Calculated properties

MS1 predicts that CrPt₆Sn (P4/mmm) (same cell size and shape as CrRh₆Sn) has a density of states within about 0.2 eV of the Fermi level of 0.764 states/eV per atom, a spin polarisation near the Fermi level of 50.72 % and a largest spin moment on one atom of 2.682 μB. r2SCAN predicts that PtAuO₂ (P2/m) (under uniaxial strain of -1% in the [001] direction) has a density of states within about 0.2 eV of the Fermi level of 0.361 states/eV per atom, an energy relative to the unstrained cell of 0.789 meV/atom and a uniaxial stress, positive in tension of -1.453 GPa. MACE-MPA-0 (machine-learned potential) gives HfZr3Co4 (Pmmm) a volume of 16.1 Å³/atom. CHGNet 0.3.0 (machine-learned potential) gives HfNbF₆ (Fm-3m) ((111) in-plane biaxial strain of +1%) a volume of 19.0 Å³/atom. r2SCAN gives K₂PbCl₄ (C2/m) a volume of 31.3 Å³/atom. SevenNet-l3i5 (machine-learned potential) predicts that BaCu₂Al (R-3m) has an elastic constant C44 of 9.09 GPa and a Poisson's ratio (Hill average) of 0.337. r2SCAN predicts that Nb2AuAl (I4/mmm) has a density of states within about 0.2 eV of the Fermi level of 0.686 states/eV per atom, a mean Fermi velocity of 4.246 10⁵ m/s, a shear modulus (Hill average) of 44.97 GPa, a Young's modulus (Hill average) of 124.3 GPa, an elastic constant C11 of 201.3 GPa and an elastic constant C12 of 194.2 GPa. PET-OMat-S (machine-learned potential) predicts that Co₅Al₄Si (P4/mmm) has a volume of 11.4 Å³/atom. Experiment gives CO2 (Pa-3) a volume of 14.82 Å³/atom (150 K, diffraction). LDA predicts that CO₂ (P4₂/mnm) has a volume of 7.9 Å³/atom. vdW-DF-cx predicts that BaSb (Fm-3m) has a volume of 42.4 Å³/atom. PBEsol gives NaBiSTe (R3m) a static permittivity of 38.2. HSE06 gives HfTi2PdNi3P4 (Pm) (-2% biaxial strain in the (001) plane) a volume of 13.7 Å³/atom. MACE-MPA-0 (machine-learned potential) gives V4C2GaSn (P-6m2) a lowest optical phonon at the zone centre (negative if imaginary) of 69.07 cm⁻¹. MACE-MPA-0+D3(BJ) (machine-learned potential) predicts that HfZr₃S₆Se₂ (R-3m) (same cell size and shape as TiZr₃S₆Se₂) has a shear modulus (Hill average) of 28.39 GPa, a Young's modulus (Hill average) of 72.83 GPa, an elastic constant C11 of 91.58 GPa, an elastic constant C12 of 32.78 GPa, an elastic constant C13 of 36.17 GPa and an elastic constant C33 of 112.7 GPa. PET-OMat-S (machine-learned potential) gives CrCoFe₆Pt₂Ni₆ (Cm) a shear modulus (Hill average) of 79.64 GPa, a Young's modulus (Hill average) of 206.5 GPa, a Poisson's ratio (Hill average) of 0.297, a longitudinal speed of sound in a polycrystal of 5.169 km/s, a transverse speed of sound in a polycrystal of 2.779 km/s and an elastic Debye temperature of 403.9 K. LMBJ predicts that SeO₃ (Ama2) has a hole mass (harmonic mean over directions) of 4.029 m_e. In the lab, unstrained CrB2 (P6/mmm) shows a volume of 7.82 Å³/atom (diffraction). HSE06 predicts that AlB2-type CrB₂ ((0001) in-plane biaxial strain of -1%) (remark: doubtful) has a volume of 7.8 Å³/atom. r2SCAN predicts that C₃Ge₁₂Si (R3m) has a density of states within about 0.4 eV of the Fermi level of 0.083 states/eV per atom. HSE03 gives Co₄Sb₄SeS₃ (R3) (same cell size and shape as Ir₄Sb₄SeS₃) a computed band gap of 1.14 eV. r2SCAN gives Ta₂NbS₄ (Pm) a density of 7.157 g/cm³, a mean distance to the nearest neighbour of 2.476 Å, a lattice constant a of 9.661 Å, a lattice constant b of 3.345 Å, a lattice constant c of 9.662 Å and a β of the conventional cell of 119.9 °. LDA+U predicts that NbNO₂F₆ (C2/m) (same cell size and shape as VNO₂F₆) has a computed smallest direct gap of 3.503 eV. rev-vdW-DF2 gives Ba₂SBr₂ (R-3m) an elastic constant C13 of 11.68 GPa, an elastic constant C33 of 18.67 GPa, an elastic constant C44 of 7.21 GPa and a Poisson's ratio (Hill average) of 0.291. As measured, unstrained UPtIn (Fe2P type, P-62m) has a saturation moment per atom of 0.0833 μB (polycrystal, 4.2 K, spontaneous moment). r2SCAN gives UPtIn (P-62m) ((10-10) in-plane biaxial strain of +1.5%) a net moment of 0.83 μB/atom. PBEsol gives Ti3Pd2PtGe2Si (Amm2) a volume of 15.0 Å³/atom. PBEsol gives Mn2Ti3AlS8 (R-3m) a net moment of 0.58 μB/atom. LDA predicts that Ti₆C₃S₂ (C2/m) ((100) in-plane biaxial strain of +2%) has a density of states within about 0.4 eV of the Fermi level of 0.548 states/eV per atom. r2SCAN+D3(BJ) gives C₃₈H₂₂ (P2₁/c) (at 0.5 GPa) (remark: without LO-TO splitting) a top optical phonon of 3222 cm-1. HSE06 gives Cs₃Rb₃Bi₂ (P3m1) ((0001) in-plane biaxial strain of +1.6%) a lattice constant a of 6.661 Å, a lattice constant c of 11.89 Å, a density of 3.899 g/cm³, a mean distance to the nearest neighbour of 3.894 Å, a shortest distance from Cs to its first shell of neighbours of 3.923 Å and a longest distance from Cs to its first shell of neighbours of 4.362 Å. DD-PBE0 gives SrCaPd₂O₆ (Amm2) (under uniaxial strain of -2.4% in the [010] direction) a computed band gap of 1.56 eV. MACE-MPA-0 (machine-learned potential) predicts that Sr₃Mg₂P₄ (C2/m) has a volume of 24.6 Å³/atom. LDA gives C₁₀H₈BCl₂N₂ (P-1) an energy of formation of -0.28 eV/atom. MS-PBEl gives Pb₂CaB₆O₁₂ (R-3) ((0001) biaxial strain, ε∥ = -2.25%, ε⊥ = 0) a mean electron mass of 2.29 m_e.